Sn5S2Se2Te (#44); PET-OMat-S (machine-learned potential); mean atomic volume: 28 Å³/atom
hexagonal close-packed ruthenium metal, ε_biax = +2.25% in the (0001) plane; PET-MAD-S 1.6 (machine-learned potential) (remark: without LO-TO splitting); top zone-centre optical mode: 236 1/cm
tantalum(IV) sulfide, two-dimensional crystal; DFT (PBE); ⟨d_NN⟩: 2.482 angstrom; height difference Δz between the highest and lowest atoms: 3.069 angstrom; a: 3.379 angstrom; average distance from the S site to its 3 nearest neighbors: 2.482 angstrom
zirconium silicon telluride (#129), ε_biax = -0.5% in the (100) plane; PBE+D3(BJ); mean atomic volume: 20 Å³/atom [expt.: unstrained ZrSiTe (P4/nmm): volume = 21.66 Å³/atom (295 K, diffraction)]
Ta3WMo3 (R3m), -1.5% biaxial strain in the (0001) plane; PET-OMat-S (machine-learned potential); strain energy: 7.384 meV atom⁻¹; average of the two in-plane principal stresses (tension taken as positive): -4.769 GPa
vanadium monoxide (#139), applied [110]–[001] shear of +5.4%; LAK; magnetization M: 0.0 Bohr magnetons per atom
cubic strontium titanium oxide (#221); DFT (PBEsol); mean atomic volume: 12 Å³/atom [expt.: volume = 11.85 Å³/atom (diffraction)]
AuInNCl (R3m); PBE+D3(BJ); mass density: 8.535 g/cc; ⟨d_NN⟩: 2.467 angstrom; a: 3.502 angstrom; unit-cell parameter c: 19.85 angstrom; average distance from the Au site to its 3 nearest neighbors: 2.663 angstrom
CsCdF2I (#47); DFT (PBE); direction-averaged hole mass m_h (harmonic mean): 0.728 mₑ; Voigt–Reuss–Hill shear modulus: 11.00 GPa; Hill Young's modulus E_H: 29.45 GPa; Voigt-Reuss-Hill Poisson ratio ν_VRH: 0.339; polycrystalline P-wave velocity: 3.033 km s⁻¹
Fe3Co3Ni2 (#47); EAM (force field); mean atomic volume: 11 Å³/atom
EuZrC4 (C2/m); SevenNet-0 (machine-learned potential) (remark: doubtful: it relaxed to a cell whose proportions differ from the given one's by over 8%); E_f: -0.1 eV/atom
Fe2MnNi9 (#65); MACE-MPA-0 (machine-learned potential); K_0: 204 GPa